| formula | space group | case | functional | remark | result | measured |
|---|---|---|---|---|---|---|
| CaIrO3-type MgGeO<sub>3</sub> | - | -1% (010) biaxial strain | GGA-PBEsol | - | computed VBM–CBM gap 2.94 eV | unstrained MgGeO3 (Pbca): optical gap 5.68 eV (polycrystal, 295 K, diffuse reflectance) |
| ordered Ta<sub>0.5</sub>Nb<sub>1.5</sub>Ru | Amm2, #38 | - | GGA-PBEsol | - | incompressibility 237 GPa | - |
| MnP-type PtSi | - | sheared by +2.25% between the [010] and [100] axes | HSE | without LO-TO splitting | highest optical phonon frequency at Γ 418 cm-1 | - |
| Co3NiRu4 | Im-3m | - | HSEsol | doubtful | lowest optical phonon frequency at Γ (imaginary shown as negative) 62.80 cm-1 | - |
| Ag3VTe4 | P-43m | +2% biaxial strain in the (110) plane | r²SCAN | without LO-TO splitting | highest optical phonon frequency at Γ 262 cm-1 | - |
| Pt<sub>4</sub>Zn<sub>6</sub>LiAu | I4/mmm, #139 | - | TM | doubtful: it includes the strain energy of another functional's geometry | E<sub>f</sub> -0.48 eV atom⁻¹ | - |
| Cs<sub>2</sub>ZrCl<sub>6</sub> | P-3m1, #164 | +1% [1-100] uniaxial strain | MS1 | - | average volume per atom 33.3 Å^3/atom | unstrained Cs2ZrCl6 (Fm-3m): volume 31.31 Å³/atom (diffraction) |
| ZrRu2In | Cmmm | - | PBEsol+DMFT | - | largest long-lived d-shell local moment in the paramagnetic state 0.047 μB; maximum instantaneous local moment of a d shell 1.461 μB; quasiparticle mass enhancement factor m*/m<sub>b</sub> 1.120 | - |
| ordered Sc<sub>0.25</sub>Ga<sub>0.5</sub>Al<sub>0.25</sub>N | I-4, #82 | lattice fixed to that of ScIn<sub>2</sub>AlN<sub>4</sub> | GGA-PBEsol | - | mean nearest-neighbour (NN) spacing 2.038 Å; average nearest-neighbor distance at the 4-coordinate Ga site 2.068 Å | - |
| CaTe | P6<sub>3</sub>/mmc, #194 | +1.5% [1-100] uniaxial strain | HSE | - | computed E<sub>g</sub> (direct) 2.889 eV | - |
| TaNiCoCu3 | R3m | - | EAM (force field) | - | average volume per atom 12.5 Å^3/atom | - |
| Zr<sub>3</sub>Zn | Pm-3n, #223 | - | PET-OMAD-S (machine-learned potential) | - | incompressibility 99 GPa | - |
| ZnFe7N2 | I4/mmm | - | MS0 | - | net spin moment 1.78 μB per atom | - |
| GeTe<sub>2</sub> | Pbcn, #60 | sheared by +4.5% between the [100] and [001] axes | HSE | - | energy difference ΔE with respect to the unstrained lattice 4.692 meV per atom; τ<sub>shear</sub> 1.101 GPa | - |
| ordered InP<sub>0.25</sub>As<sub>0.5</sub>Sb<sub>0.25</sub> | I-4, #82 | - | PET-OMAD-S (machine-learned potential) | - | lowest optical phonon frequency at Γ (imaginary shown as negative) 49.16 cm-1; average lattice thermal conductivity at 300 K 11.33 W m⁻¹ K⁻¹; lattice thermal conductivity κ<sub>⊥</sub> (normal to c) at 300 K 11.76 W m⁻¹ K⁻¹; lattice thermal conductivity κ<sub>L</sub> along c at 300 K 10.48 W m⁻¹ K⁻¹; directionally averaged lattice thermal conductivity at 300 K without isotope scattering 11.36 W m⁻¹ K⁻¹ | - |
| ordered Mg<sub>0.25</sub>Zn<sub>0.5</sub>Hg<sub>0.25</sub>Te | Pm, #6 | - | HISS | - | computed E<sub>g</sub> (direct) 1.748 eV | - |
| NiAu2AgIn | P3m1 | - | PBEsol+SOC | - | D(E) averaged from about 0.2 eV below to about 0.2 eV above E<sub>F</sub> 0.509 states/eV per atom | - |
| TaNi<sub>5</sub> | Cmmm, #65 | - | HISS | - | lowest optical phonon frequency at Γ (imaginary shown as negative) 141.5 cm-1 | - |
| Sr4Au4As3P | Imm2 | -0.5% biaxial strain in the (001) plane | r²SCAN | - | average volume per atom 25.9 Å^3/atom | - |
| BaSr5SSe3Te2 | Cm | -2.4% uniaxial strain along [100] | SevenNet-0 (machine-learned potential) | without LO-TO splitting | highest optical phonon frequency at Γ 181 cm-1 | - |
| Rh<sub>3</sub>In | Pm-3m, #221 | - | SG4 | - | D(E) averaged from about 0.2 eV below to about 0.2 eV above E<sub>F</sub> 1.156 states/eV per atom; average Fermi velocity 2.893 10⁵ m/s | - |
| Ba<sub>2</sub>Mg<sub>3</sub>In | R-3m, #166 | - | SevenNet-0 (machine-learned potential) | - | incompressibility 24 GPa | - |
| ordered Sc<sub>0.75</sub>Al<sub>0.25</sub>N | Pm-3m, #221 | at a pressure of 6 GPa | HSE | - | average volume per atom 10.5 Å^3/atom | - |
| AlPSiSe | P3m1, #156 | - | rev-vdW-DF2 | - | elastic constant C<sub>13</sub> 11.91 GPa; elastic constant C<sub>33</sub> 29.99 GPa; elastic constant C<sub>44</sub> 8.13 GPa; Hill-averaged Poisson ratio 0.246 | - |